First-principles data

Within PBEsol+D3(BJ), hexagonal AlGaN2 (space group P-6m2) is found to have a computed Eg (direct) of 2.008 eV. Within PET-MAD-S 1.6+D3(BJ) (machine-learned potential), trigonal In3GaTeSe3 (space group P3m1) is found to have a V/N of 29.6 Å3/atom. Within PET-MAD-S 1.6 (machine-learned potential), cubic MgCu4Sn (space group F-43m) (P = 4 GPa) is found to have a V/N of 13.7 Å3/atom. Within DFT (PBE), a sheet of Hf4PtS8TeSe (remark: doubtful: the k-points may have missed a band edge, or a crossing of bands) is found to have an E_vac − E_CBM of 4.93 eV. hexagonal Zr2Co3Pd3 (space group P63/mmc) was studied in DFT (PBE), where its a equals 5.529 Å and its c lattice constant equals 8.979 Å. tetragonal Fe2GaAl (space group P4/mmm) was studied in r2SCAN meta-GGA, where its DOS(EF) equals 1.024 states/eV per atom, its average Fermi velocity equals 3.099 10⁵ m/s, its spin polarization near the Fermi level equals -67.73 % and its highest spin magnetic moment among all atomic sites equals 2.151 μ_B. trigonal InGaSSe (space group P3m1) (+3% (0001) biaxial strain) was studied in HSE06@PBE (remark: doubtful: a single step from semilocal orbitals may not be sound here), where its computed Eg (direct) equals 0.776 eV. orthorhombic HfZrSiGe (space group Pmma) was studied in r2SCAN meta-GGA, where its ΔEf equals -0.53 eV/atom. As measured, unstrained KBSi2O6 (P212121) has a volume of 12.23 Å³/atom (diffraction). Within r2SCAN meta-GGA, KBSi2O6 (space group P212121) (-1.5% uniaxial strain along [001]) is found to have a V/N of 12.1 Å3/atom. trigonal Ga2AlBN4 (space group P3m1) was studied in MACE-MPA-0 (machine-learned potential), where its ΔEf equals -0.65 eV/atom. A free-standing 2D crystal of carbon (C) was studied in PBE+D3(BJ), where its vacuum work function equals 4.51 eV. When GaAs (P63mc) is measured, the highest zone-centre phonon is 267 cm⁻¹ (nanostructure, Raman scattering at room temperature). wurtzite GaAs (space group P63mc) (-2.25% uniaxial strain along [11-20]) was studied in bond-order (force field) (remark: without LO-TO splitting), where its top zone-centre optical mode equals 314 cm^-1. Experiment gives GaN (F-43m) a band gap of 3.23 eV (cubic, 300 K). cubic gallium nitride was studied in TPSS, where its computed band-gap energy equals 1.55 eV. Within PET-OMat-S (machine-learned potential), tetragonal Th2BiN2 (space group I4/mmm) (P = 2 GPa) is found to have a minimum optical phonon frequency ω_min at the Γ point (imaginary modes negative) of 54.66 cm^-1. rhombohedral Ge7Si3 (space group R3m) was studied in SevenNet-l3i5 (machine-learned potential), where its Voigt–Reuss–Hill shear modulus equals 34.03 GPa, its Hill-averaged Young's modulus equals 88.08 GPa, its elastic stiffness constant C11 equals 121.0 GPa, its elastic stiffness constant C12 equals 49.73 GPa, its elastic stiffness constant C13 equals 45.56 GPa and its elastic stiffness constant C33 equals 118.5 GPa. Within SevenNet-l3i5 (machine-learned potential), monoclinic HfCoNi2Si4 (space group Pm) is found to have a Voigt–Reuss–Hill shear modulus of 51.01 GPa and a Hill-averaged Young's modulus of 139.0 GPa. Experiment gives unstrained Si (4-layer polytype, P63/mmc) a highest zone-centre phonon of 516 cm⁻¹ (powder, Raman at room temperature). hexagonal diamond silicon (+1% axial strain along [1-100] at fixed cross-section) was studied in DFT-LDA (remark: without LO-TO splitting), where its top zone-centre optical mode equals 511 cm^-1. Within WC, rhombohedral InAlO3 (space group R3c) is found to have an effective mass of electrons of 0.27 m₀. tetragonal In2AsSb (space group P-4m2) was studied in RPBE, where its density of electronic states g(E) within roughly 0.2 eV on either side of the Fermi level equals 0.421 states/eV per atom. AuGaSe2 (space group P3m1) was studied in DFT (PBEsol), where its density of electronic states g(E) within roughly 0.2 eV on either side of the Fermi level equals 0.301 states/eV per atom. Within DFT (PBEsol), cubic CuPdNiIn (space group F-43m) is found to have a density of electronic states g(E) within roughly 0.2 eV on either side of the Fermi level of 0.545 states/eV per atom and an average Fermi velocity of 5.907 10⁵ m/s. When unstrained ZnCr2O4 (Fd-3m) is measured, the volume is 10.32 Å³/atom (298 K, diffraction). spinel zinc chromite (-2.4% (001) biaxial strain) was studied in MACE-MPA-0 (machine-learned potential) (remark: not the ground state), where its V/N equals 10.6 Å3/atom. Within HSE06@PBE, NaLiNb2O6 (space group R3) is found to have a computed Eg (direct) of 6.051 eV. Within rVV10, LiNa2CuSe2 (space group P-6m2) (-1% biaxial strain in the (0001) plane) is found to have a computed Eg (direct) of 0.274 eV. Within DFT (PBE), monoclinic Sn3Ge4Si3 (space group Cm) (+1.6% (100) biaxial strain) is found to have a V/N of 26.8 Å3/atom. 2H-CuAlO2 (space group P63/mmc) (-1.5% uniaxial strain along [0001]) was studied in CHGNet 0.3.0 (machine-learned potential), where its E(ε) − E(0) equals 2.987 meV atom⁻¹ and its σ (uniaxial, tension positive) equals -6.046 GPa. Within DFT (PBEsol), tetragonal AgLi2N (space group P4/mmm) is found to have a ΔEf of -0.15 eV/atom. A free-standing 2D crystal of Ge2SSe (uniaxial ΔL/L0 = +2% along the in-plane direction orthogonal to a shortest lattice vector) was studied in DFT (PBE), where its E_vac − E_VBM equals 5.02 eV. In the lab, InAs (F-43m) shows a shear modulus of 28 GPa, a Young's modulus of 76 GPa (polycrystal) and a Poisson's ratio of 0.3. Within r2SCAN+rVV10, cubic indium arsenide (InAs) (space group Pa-3) is found to have a Voigt–Reuss–Hill shear modulus of 31.22 GPa, a Hill-averaged Young's modulus of 79.65 GPa, an elastic stiffness constant C11 of 99.99 GPa, an elastic stiffness constant C12 of 38.79 GPa, an elastic stiffness constant C44 of 31.63 GPa and a Poisson's ratio (Voigt–Reuss–Hill average) of 0.276. Within DFT (PBE), orthorhombic La2Al3Pb (space group Pmm2) is found to have a V/N of 26.9 Å3/atom. SbBN2 (space group Amm2) was studied in HSE06@PBE, where its computed Eg (direct) equals 2.560 eV. trigonal B2NP (space group P3m1) was studied in DFT-LDA, where its elastic stiffness constant C33 equals 682.4 GPa, its elastic stiffness constant C44 equals 171.7 GPa, its Poisson's ratio (Voigt–Reuss–Hill average) equals 0.158, its HV (empirical estimate) equals 30.40 GPa, its aggregate compressional wave velocity VP equals 12.41 km/s and its speed of sound (shear waves, polycrystal) equals 7.905 km/s.